Simulation summary

Y4PtAl3 [Pmm2]; optB88-vdW; N(E) within ~0.4 eV of EF 0.869 states/eV per atom
Heusler ErInPd2; DFT-PBEsol; cell parameter a 6.676 Å; crystallographic density Dx 11.05 g cm⁻³; average nearest-neighbour interatomic distance 2.891 Å; minimum distance between any two atoms 2.891 Å; vs measured: a = 6.686 Å (powder X-ray diffraction)
CoIr [Pnma], (100) face, 9.1 Å film; HISS; calculated bandgap 0.00 eV
Al2MgO4 [Cmcm], Se_{Al} center, 1 in 12; DFT-r2SCAN; cell spin magnetic moment 1 μB
Cr3W13 [Amm2], Ti_{W} center (site 2 of 7), 1 in 26; r²SCAN+rVV10; ΔE_sub -0.66 eV
MgHgO2 [R-3m]; AFQMC; crystal binding energy relative to isolated atoms 3.599 eV/atom
anti-ReO3-type NNa3; r²SCAN+D3(BJ); N(E) within ~0.4 eV of EF 0.646 states/eV per atom
AlInZnZr [Pmmm], Ag_{In} center, 1 in 8; DFT-r2SCAN; N(E) within ~0.4 eV of EF 0.267 states/eV per atom
tysonite-type BiF3, (0001) face, 10.7 Å film; DFT-PBEsol; ionisation energy 8.24 eV
PtS10Sn4 [C2/m], 2D sheet, 1 layer; rev-vdW-DF2; conduction band minimum below the vacuum level 5.17 eV
ordered AlP0.75As0.125Sb0.125 [Amm2], Ge_{As} center, 1 in 4; DFT-HSE06; calculated largest energy gap near the Fermi level 0.792 eV; calculated energy separation between the highest filled and lowest empty states 0.000 eV
GeO6SiSn [P312], (11-20) face, 9.6 Å film; r²SCAN+rVV10; conduction band minimum below the vacuum level 5.86 eV